Mg3ZnSi2O8 (space group Pmc21) was studied in PBEsol, where its density ρ equals 3.674 g/cm^3, its mean nearest-neighbor separation equals 1.763 Å, its unit-cell parameter a equals 5.998 Å, its unit-cell parameter b equals 4.772 Å, its c-axis lattice parameter equals 10.19 Å and its Zn-site bond length averaged over the 6 nearest neighbours equals 2.150 Å.
CdSnS2 (space group R-3m) was studied in PBEsol, where its density ρ equals 5.623 g/cm^3, its mean nearest-neighbor separation equals 2.763 Å, its unit-cell parameter a equals 3.975 Å, its c-axis lattice parameter equals 19.12 Å and its Cd-site bond length averaged over the 6 nearest neighbours equals 2.731 Å.
La2PbSnSe6 (space group I4/m) was studied in PBE, where its density ρ equals 5.986 g/cm^3, its mean nearest-neighbor separation equals 2.770 Å, its unit-cell parameter a equals 7.428 Å, its c-axis lattice parameter equals 10.84 Å and its average first-shell bond length around the Se site equals 2.668 Å.
Within PBE, Sc2TiS4Cl2 (space group I4/mmm) is found to have a density ρ of 2.154 g/cm^3, a mean nearest-neighbor separation of 2.428 Å, a unit-cell parameter a of 7.157 Å, a c-axis lattice parameter of 10.14 Å and a Ti-site bond length averaged over the 4 nearest neighbours of 2.343 Å.
Within PBE, Bi2O2Te (space group I4/mmm) is found to have a density ρ of 9.203 g/cm^3, a mean nearest-neighbor separation of 2.584 Å, a unit-cell parameter a of 4.021 Å, a c-axis lattice parameter of 12.89 Å and a Te-site bond length averaged over the 20 nearest neighbours of 3.709 Å. Experimentally, Bi2O2Te (I4/mmm) has a = 3.98, c = 12.7 Å (tetragonal layered).
Within PBE, PdNiAl4 (space group P4/mmm) is found to have a density ρ of 4.574 g/cm^3, a mean nearest-neighbor separation of 2.501 Å, a unit-cell parameter a of 4.199 Å, a c-axis lattice parameter of 5.622 Å and a Ni-site bond length averaged over the 8 nearest neighbours of 2.488 Å.
ZnTiCTe (space group R3m) was studied in PBE, where its density ρ equals 5.293 g/cm^3, its mean nearest-neighbor separation equals 2.140 Å, its unit-cell parameter a equals 3.756 Å, its c-axis lattice parameter equals 19.48 Å and its Te-site bond length averaged over the 4 nearest neighbours equals 2.730 Å.
SrCa2MgSn2 (space group Pmn21) was studied in PBE, where its density ρ equals 3.542 g/cm^3, its mean nearest-neighbor separation equals 3.062 Å, its unit-cell parameter a equals 5.024 Å, its unit-cell parameter b equals 8.117 Å, its c-axis lattice parameter equals 9.875 Å and its average first-shell bond length around the Sn site equals 3.287 Å.
Within PBEsol, AgS4Cl (space group I41/amd) (remark: doubtful: the cell's symmetry or starting geometry may have kept it from a lower structure) is found to have a density ρ of 3.172 g/cm^3, a mean nearest-neighbor separation of 2.288 Å, a unit-cell parameter a of 5.940 Å, a c-axis lattice parameter of 16.12 Å and a Cl-site bond length averaged over the 8 nearest neighbours of 3.197 Å.
MgSnSb2 (space group R3m) was studied in r2SCAN, where its density ρ equals 4.608 g/cm^3, its mean nearest-neighbor separation equals 2.794 Å, its unit-cell parameter a equals 4.638 Å and its Sb-site bond length averaged over the 4 nearest neighbours equals 2.840 Å.
CdS (space group P63mc) was studied in LDA, where its density ρ equals 4.979 g/cm^3, its mean nearest-neighbor separation equals 2.501 Å, its unit-cell parameter a equals 4.086 Å, its c-axis lattice parameter equals 20.00 Å and its Cd-site bond length averaged over the 4 nearest neighbours equals 2.501 Å. When CdS (hexagonal, P63mc) is measured, the density is 4.82 g/cm³ (298 K).
B2 NiAl (space group Pm-3m) was studied in PBEsol, where its density ρ equals 6.042 g/cm^3, its mean nearest-neighbor separation equals 2.482 Å, its unit-cell parameter a equals 2.866 Å and its Ni-site bond length averaged over the 12 nearest neighbours equals 2.610 Å. Experimentally, NiAl (Pm-3m) has a density of 5.86 g/cm³ and a = 2.887 Å (298 K).
IrNiCuAl3 (space group Cmcm) was studied in r2SCAN, where its density ρ equals 8.370 g/cm^3, its mean nearest-neighbor separation equals 2.469 Å, its unit-cell parameter a equals 4.308 Å, its unit-cell parameter b equals 8.324 Å, its c-axis lattice parameter equals 8.749 Å and its Ir-site bond length averaged over the 14 nearest neighbours equals 2.751 Å.
clinopyroxene CaFeSi2O6 (opposite spins on successive (001) layers) was studied in PBEsol, where its density ρ equals 3.686 g/cm^3 and its mean nearest-neighbor separation equals 1.737 Å. In experiments on CaFeSi2O6 (hedenbergite (monoclinic pyroxene), C2/c), the density is 3.55 g/cm³.
SbNiO3 (space group R3) was studied in PBE, where its density ρ equals 6.332 g/cm^3, its mean nearest-neighbor separation equals 2.059 Å, its unit-cell parameter a equals 5.333 Å and its Ni-site bond length averaged over the 3 nearest neighbours equals 2.065 Å.
Within PBEsol, AlYO3 (space group P3m1) is found to have a density ρ of 4.606 g/cm^3, a mean nearest-neighbor separation of 1.964 Å, a unit-cell parameter a of 3.316 Å, a c-axis lattice parameter of 6.203 Å and an Al-site bond length averaged over the 7 nearest neighbours of 2.316 Å. When AlYO3 (perovskite, Pnma) is measured, the density is 5.35 g/cm³ (from unit-cell volume).
WMoN2 (space group P3m1) (P3m1 atomic arrangement with 12% mixed pairs) was studied in r2SCAN, where its density ρ equals 12.65 g/cm^3, its mean nearest-neighbor separation equals 2.161 Å, its unit-cell parameter a equals 2.846 Å and its c-axis lattice parameter equals 23.04 Å.
Ga3P2As (space group Cm) (Cm-ordered) was studied in PBEsol, where its density ρ equals 4.582 g/cm^3, its mean nearest-neighbor separation equals 2.366 Å, its unit-cell parameter a equals 6.746 Å, its unit-cell parameter b equals 11.69 Å, its c-axis lattice parameter equals 6.748 Å and its conventional unit-cell parameter β equals 109.5 °.
Within PBEsol, GaP is found to have a density ρ of 4.161 g/cm^3, a mean nearest-neighbor separation of 2.354 Å, a unit-cell parameter a of 5.437 Å and a Ga-site bond length averaged over the 4 nearest neighbours of 2.354 Å. In the lab, it shows a density of 4.1 g/cm³ (cubic, 293 K) and a = 5.451 Å (cubic, 300 K).
Within PBEsol, zinc-blende AgCl is found to have a density ρ of 4.676 g/cm^3, a mean nearest-neighbor separation of 2.547 Å, a unit-cell parameter a of 5.883 Å and a shortest interatomic distance involving Ag of 2.547 Å. Experimentally, AgCl (face centered cubic, Fm-3m) has a density of 5.56 g/cm³.
Sr2SeSO2 (space group Pm) was studied in PBEsol (remark: doubtful: the cells may differ in a second way, such as a distortion that only some of them made, so their differences needn't come from the stated change), where its density ρ equals 4.240 g/cm^3 and its mean nearest-neighbor separation equals 2.025 Å.
Na2CaSe2 (space group Ibam) was studied in PBEsol, where its density ρ equals 2.740 g/cm^3, its mean nearest-neighbor separation equals 2.817 Å, its unit-cell parameter a equals 7.589 Å, its unit-cell parameter b equals 10.64 Å, its c-axis lattice parameter equals 7.325 Å and its Ca-site bond length averaged over the 4 nearest neighbours equals 2.817 Å.
Within r2SCAN+D3(BJ), WHf2ReS5Se3 (space group Pm) is found to have a density ρ of 7.511 g/cm^3, a mean nearest-neighbor separation of 2.469 Å, a unit-cell parameter a of 5.892 Å, a unit-cell parameter b of 3.339 Å, a c-axis lattice parameter of 12.64 Å and a conventional unit-cell parameter β of 91.09 °.
Within r2SCAN, Zr4HfS10 (space group Immm) is found to have a density ρ of 4.704 g/cm^3, a mean nearest-neighbor separation of 2.699 Å, a unit-cell parameter a of 4.427 Å, a unit-cell parameter b of 6.249 Å, a c-axis lattice parameter of 22.05 Å and a S-site bond length averaged over the 4 nearest neighbours of 2.706 Å.